Simulation summary

Q: What does r2SCAN+rVV10 give for AgSn2Te3 in Immm?
A: The bulk modulus is 54 GPa.

Task: estimate the DFT (r2SCAN) result for the (110) surface of Pb2Lu2O7 in Fd-3m.
Answer: ionization potential 4.3 eV

Task: estimate the the study of adsorption in HSE06+D4 (starting from r2SCAN+rVV10's structures) result for Ag3Sn2Te4(010) in C2/c.
Answer: adsorption energy of H by HSE06+D4 0.08 eV

Task: estimate the DFT (r2SCAN) result for wurtzite cadmium telluride in P63mc.
Answer: calculated band gap 1.2 eV
Experiment gives CdTe (P63mc) a band gap of 1.47 eV (film, UV-Vis absorption).

Task: estimate the r2SCAN+rVV10 result for Ag2TeS3 in Cc.
Answer: density 5.39 g/cm³, energy above competing phases -4 meV/atom and cohesive energy 3.08 eV/atom

Q: What does r2SCAN+rVV10 give for Cd6K2Sn3 in P-62m?
A: The formation energy is -0.1 eV per atom.

Task: estimate the DFT (r2SCAN) result for the (0001) surface of Cs3Ag3Bi2 in R-3m (remark: may be polar).
Answer: surface energy 0.3 J/m²

Q: What does DFT (r2SCAN) give for Hf6Ni16Ge7 in Fm-3m?
A: The formation energy is -0.6 eV per atom.

Q: What does DFT (PBEsol) give for Cd7Hg8O16Pd in C2/m?
A: The shear modulus is 15 GPa and the Young's modulus is 40 GPa.

Task: estimate the DFT (r2SCAN) result for Mo13O33(101) in C2.
Answer: surface energy 0.7 J/m²

Task: estimate the r2SCAN+rVV10 result for Ga9Lu3Pd2 in Immm.
Answer: formation energy -0.7 eV per atom

Q: What does r2SCAN+rVV10 give for Tc2Ti3Zn in P-3m1?
A: The formation energy is -0.5 eV per atom.

Q: What does r2SCAN+rVV10 give for γ′-MoU2?
A: The formation energy is 0.1 eV per atom.

Q: What does DFT (r2SCAN) give for a neutral O vacancy in Rb2TiSi6O15 in Cc (O-rich)?
A: The formation energy is 5.4 eV.

Q: What does hybrid DFT (HSE06) give for In7Se20Y in Cm?
A: The calculated band gap is 1.4 eV.

Task: estimate the r2SCAN+rVV10 result for CuRb2TaTe4 in Fddd.
Answer: volume 36 Å³ per atom

Task: estimate the r2SCAN+rVV10 result for Nb5Se2 in I4/mmm.
Answer: shear modulus 29 GPa and Young's modulus 78 GPa

Q: What does DFT (r2SCAN) give for Ir2OSc6 in P21/c?
A: The net magnetic moment is 0.0 μB per atom.

Q: What does HSE06, of the electrons alone, at long wavelengths give for warwickite-type BGaMgO4?
A: The refractive index is 1.751 and the birefringence is 0.039.

Task: estimate the DFT (r2SCAN) result for Si4W3Zr2 in Pnma.
Answer: shear modulus 105 GPa and Young's modulus 270 GPa

Q: What does a fit to the RPA's screening (on r2SCAN's bands) give for wurtzstannite copper cadmium germanium sulfide?
A: The inverse range of the screening is 1.28 Å⁻¹.

Q: What does optB86b-vdW give for Te2Ti3 in I4/mmm?
A: The density is 6.13 g/cm³, the energy above competing phases is 78 meV/atom and the states at Fermi level is 0.88 per eV per atom.

Task: estimate the r2SCAN+rVV10 result for Ir2Te2Y5 in Cmce.
Answer: calculated band gap 0.0 eV

Q: What does DFT (r2SCAN) give for KMoN2 in I-42d?
A: The bulk modulus is 55 GPa.

Q: What does PET-MAD, on structures that it relaxed and DFT didn't give for B3Ni7(10-10) in P63mc (remark: on (10−10), next to Ni)?
A: The barrier to splitting adsorbed H2 by a learned potential, which relaxed the structures is 0.13 eV, the transition-state energy for splitting H2 by a learned potential, which relaxed the structures is -0.59 eV and the energy of H2's fragments side by side by a learned potential, which relaxed the structures is -1.00 eV.

Q: What does the study of adsorption in HSE06 (starting from r2SCAN's structures) give for the (010) surface of BaPtAs2 in Cmcm (remark: at this coverage)?
A: The adsorption energy of H by HSE06 is 0.69 eV and the adsorption energy of H less that of S by HSE06 is 0.77 eV.

Task: estimate the G0W0 with the Wannier-Mott model (from r2SCAN) result for ordered Mg0.5Zn0.5Se in Pmn21.
Answer: energy of the lowest direct exciton by G0W0 and the Bethe-Salpeter equation 3.48 eV

Task: estimate the DFT (r2SCAN) result for AlNi6Ta in P63/mmc.
Answer: bulk modulus 227 GPa

Q: What does r2SCAN+U give for perovskite GaHoO3 (remark: 4f moments left out)?
A: The net magnetic moment is 0.0 μB per atom.

Task: estimate the r2SCANh result for Ca7O48SnTe8Ti8 in P312.
Answer: density 4.62 g/cm³ and energy above competing phases 35 meV/atom

Task: estimate the DFT (r2SCAN) result for Hf14O32WZr in P1 (remark: the magnetic order is undecided).
Answer: largest atomic moment 0.89 μB, magnetisation 0.04 T and lead of parallel spins over the best other order 0.0 meV per magnetic atom

Task: estimate the hybrid DFT (HSE06) result for CoNbO4 in C2/m.
Answer: calculated least direct gap 3.37 eV